Calculated properties

NbFeCo$_{4}$ (No. 216) | HSE06 hybrid DFT (remark: doubtful: it includes the strain energy of another functional's geometry) | formation energy -0.02 eV per atom
CaPbTl$_{2}$Se$_{2}$Br$_{2}$ (No. 160), 2 + 2 superlattice | r2SCAN+rVV10 | formation energy -1.26 eV per atom
K6OSeS (No. 164), SL with (m, n) = (2, 2) | HSE06+BSE | binding energy of the lowest direct exciton 0.768 eV | energy of the lowest bright exciton 2.155 eV
WC-type molybdenum mononitride (No. 187) | DFT (PBEsol) | formation energy -0.50 eV per atom [observed: MoN (phase not stated): formation enthalpy -70 kJ/mol, or -0.363 eV/atom]
MoW$_{3}$ (No. 71) | DFT (PBEsol) | density of states within about 0.4 eV of the Fermi level 0.520 states/eV per atom
Sr$_{2}$Ca$_{2}$NiCo$_{3}$ (No. 6), 2 + 2 superlattice | r2SCAN meta-GGA (remark: doubtful: it includes the strain energy of another functional's geometry) | formation energy 0.23 eV per atom
CrFe$_{2}$Ru (No. 119) | MACE-MPA-0 (machine-learned potential) | volume 11.9 Å³ per atom
RbKH$_{2}$S$_{2}$O$_{6}$ (No. 2), 2 + 2 superlattice | DFT-LDA | calculated band gap 4.72 eV
tetragonal BaTiO3 (P4mm) | MS2 (remark: doubtful) | median energy of the optical transitions 6.152 eV
RbScS2 (R3m) | PET-OMAD-S (machine-learned potential) | volume 23.6 Å³ per atom [observed: RbScS2 (R-3m): volume 23.98 Å³/atom (293 K, diffraction)]
B1 zinc monosulfide | PBEsol+SOC | calculated band gap 0.00 eV [observed: ZnS (phase not stated): band gap 3.67 eV]
copper aluminium ditelluride (No. 122) | SCAN | calculated band gap 1.49 eV [observed: band gap 2.06 eV]
UCo$_{4}$Sn (No. 216) | r2SCAN meta-GGA | density of states within about 0.4 eV of the Fermi level 1.203 states/eV per atom
Ti2MoCo (P4/mmm) | DFT-LDA | calculated band gap 0.00 eV
Sc$_{3}$InS$_{6}$ (No. 146) | PET-OMat-S (machine-learned potential) | shear modulus (Hill average) 30.29 GPa | Young's modulus (Hill average) 80.40 GPa | elastic constant C11 117.3 GPa | elastic constant C12 61.71 GPa | elastic constant C13 55.80 GPa | elastic constant C33 116.5 GPa
Hf$_{2}$Sn (No. 140) | LAK (remark: doubtful: it includes the strain energy of another functional's geometry) | formation energy -0.22 eV per atom
Ru6Co4CuNi (P3m1), 1 + 1 superlattice | DFT (PBEsol) | formation energy 0.12 eV per atom
Mo$_{4}$Co$_{2}$CuNi (No. 25), 1 + 1 superlattice | PET-OMat-S (machine-learned potential) | formation energy 0.08 eV per atom
BaZrAs$_{2}$ (No. 194) | HSE06 hybrid DFT | calculated band gap 0.00 eV
PdNi$_{2}$ (No. 164) | DFT (PBEsol) | lattice constant a 2.598 Å | lattice constant c 6.158 Å | density 10.33 g/cm³ | mean distance to the nearest neighbour 2.475 Å | mean distance from Pd to its 12 nearest neighbours 2.603 Å
LaWN$_{2}$ (No. 123) | DFT (PBEsol) | elastic constant C33 205.9 GPa | elastic constant C44 95.13 GPa | Poisson's ratio (Hill average) 0.239 | longitudinal speed of sound in a polycrystal 6.017 km/s | transverse speed of sound in a polycrystal 3.524 km/s | elastic Debye temperature 482.6 K
Ba2ZrPbO6 (C2/m) | r2SCAN meta-GGA | volume 15.3 Å³ per atom
NiPtAl$_{4}$ (No. 59), 2 + 2 superlattice | SCAN+rVV10 | volume 15.7 Å³ per atom
BaWNiAs$_{2}$ (No. 119) | DFT (PBEsol) (remark: doubtful) | density of states within about 0.4 eV of the Fermi level 0.712 states/eV per atom
Ni$_{3}$Li (No. 221) | LAK | density of states within about 0.4 eV of the Fermi level 0.737 states/eV per atom | spin polarisation near the Fermi level -69.61 % | largest spin moment on one atom 0.629 μB
TiNbMoRu$_{4}$Ag (No. 123), 1 + 1 superlattice | DFT-LDA | calculated band gap 0.00 eV
Eu$_{2}$HFCl$_{2}$ (No. 115), 1 + 1 superlattice | SevenNet-0 (machine-learned potential) | volume 19.4 Å³ per atom
HfZrFe$_{7}$ (No. 12), 2 + 2 superlattice | r2SCAN meta-GGA | calculated band gap 0.00 eV
MgCoNiIn (No. 216) | PBEsol+SOC | net magnetic moment 0.07 μB per atom
Ti$_{3}$V$_{3}$MoFe (No. 148), 2 + 2 superlattice | MACE-MPA-0 (machine-learned potential) (remark: doubtful: it relaxed to a cell whose proportions differ from the given one's by over 8%) | volume 14.3 Å³ per atom
Ru$_{2}$Ni$_{4}$Al$_{2}$C (No. 123) | TPSS | reflectance at 589 nm 57.46 % | refractive index at 589 nm 2.637 | extinction coefficient at 589 nm 3.401 | refractive index at 193 nm 2.135 | extinction coefficient at 193 nm 1.941
NiZnGa (No. 131) | PET-OMat-S (machine-learned potential) | formation energy -0.27 eV per atom